DFT results

| compound | symmetry | case | experimental value | method | remark | calculated direct gap E_g,dir [eV] |
|---|---|---|---|---|---|---|
| Ba2BiNbO6 | C2/m | +1.6% uniaxial strain along [001] | Ba2BiNbO6 (double perovskite, R-3): smallest direct gap 3.24 eV (film, UV-vis transmission and reflection) | r2SCAN+D3(BJ) | - | 2.308 |
| SiGe7 | P-4m2 | - | - | GFN1-xTB (tight binding) | doubtful: the gap is so narrow that the bands may be crossed or inverted | 0.056 |